Calculated properties

alpha-silicon nitride, point defect C(N) (site 4 of 4), 1 in 16; HSE06@PBE; calculated width of the largest electronic gap close to EF: 3.115 eV; calculated electronic gap between occupied and empty levels: 2.553 eV; total spin moment ms of the cell: 1 Bohr magnetons; maximum spin magnetic moment on a single atom: 0.231 Bohr magnetons [expt.: undoped Si3N4 (P31c): optical gap = 5.6 eV (powder, diffuse reflectance edge)]
monoclinic Pb5S4Se (100) (space group C2/m, No. 12), 18.5 Å film; DFT (LDA); E_vac − E_VBM: 4.76 eV
rock-salt titanium nitride (001), 14.9 Å film; rev-vdW-DF2 (remark: doubtful: it includes the strain energy of another functional's geometry); surface energy: 1.71 J m-2
trigonal zirconia (space group P-3m1, No. 164), point defect N(O), 16.7% N; r2SCAN+D3(BJ) (remark: doubtful); maximum spin magnetic moment on a single atom: 0.556 Bohr magnetons
tetragonal O4SiSn (space group I4_1/amd, No. 141); DFT-PBE; mass density: 5.299 g cm⁻³; mean distance to the closest neighbouring atom: 1.724 Å; unit-cell parameter c: 6.124 Å; mean Sn–neighbor distance (8 nearest neighbors): 2.205 Å
trigonal C2GeSi2Sn (space group P3m1, No. 156), point defect P(C) (next to 4 Si), 1 in 8; DFT-PBEsol; substitution energy: -1.10 eV
monoclinic Al8GaInP10 (space group Pm, No. 6); DFT-r2SCAN; enthalpy of mixing ΔH_mix from the R3m end members GaAl4P5 and InAl4P5: -0.999 meV/atom
3R-CaSi2 (space group R-3m); PET-OMat-S (machine-learned potential); E_form: -0.37 eV per atom [expt.: CaSi2 (C12, R-3m): formation enthalpy = -151 kJ/mol (298 K)]
rhombohedral AsGa2Sb (space group R3m, No. 160); DFT-PBE; calculated band-gap energy: 0.00 eV [expt.: GaAs0.5Sb0.5 (alloy, F-43m): band gap = 0.81 eV]
triclinic GeSi5 (space group P-1, No. 2), point defect P(Ge), 1 in 4; DFT (LDA) (remark: doubtful: it includes the strain energy of another functional's geometry); substitution energy: 0.06 eV
monoclinic Mo3SnTe8 (space group Pm, No. 6); PBE+D3(BJ); E_form: -0.13 eV per atom
Sn2Ge3Si3 (space group P3m1); SevenNet-0 (machine-learned potential); E_form: 0.09 eV per atom
Nb2CN (space group Imm2), B substituting for C, 25% B; LAK; density of states N(E) averaged over approximately EF ± 0.4 eV: 0.562 states/eV per atom
NaCl-type silver chloride; HSE03; calculated band-gap energy: 2.16 eV [expt.: band gap = 3.2 eV (298 K)]
Zn2CdHg3S3Te3 (space group Cm); DFT-r2SCAN; E_form: -0.42 eV per atom
monoclinic Cu5Na3O4 (space group Cm, No. 8); PBE0; calculated width of the largest electronic gap close to EF: 3.012 eV; calculated electronic gap between occupied and empty levels: 3.012 eV